{"compound": "Li4Zn4PN3", "space_group": "P-43m", "method": "GGA-PBEsol", "volume [A^3/atom]": 11.0}
{"compound": "trigonal AgScSe₂", "space_group": "P3̄m1", "system": "+0.75% biaxial strain in the (0001) plane", "method": "AM05", "volume [A^3/atom]": 21.1}
{"compound": "KNaCl2", "space_group": "P4/mmm", "method": "GGA-PBE", "volume [A^3/atom]": 28.3}
{"compound": "xenotime-type LuO₄P", "system": "at 6 GPa", "method": "GGA-PBE", "volume [A^3/atom]": 11.5, "measured": "LuO4P (I41/amd) at ambient pressure: volume = 11.44 Å³/atom (298 K, diffraction)"}
{"compound": "alpha-Ti", "space_group": "P63/mmc", "system": "+1.6% biaxial strain in the (0001) plane", "method": "r2SCAN meta-GGA", "volume [A^3/atom]": 17.6, "measured": "unstrained Ti (P63/mmc): volume = 17.66 Å³/atom (diffraction)"}
{"compound": "B2 AlIr", "space_group": "Pm3̄m", "system": "at 10 GPa", "method": "GGA-PBE", "volume [A^3/atom]": 13.2}
{"compound": "hexagonal AsLi₃", "space_group": "P6₃/mmc", "system": "+3% uniaxial strain along [0001]", "method": "PET-OMat-S (machine-learned potential)", "volume [A^3/atom]": 16.5, "measured": "unstrained AsLi3 (P63/mmc): volume = 16.27 Å³/atom (diffraction)"}
{"compound": "trigonal HfN₃Zr₂", "space_group": "P3̄m1", "method": "GGA-PBEsol", "volume [A^3/atom]": 11.7}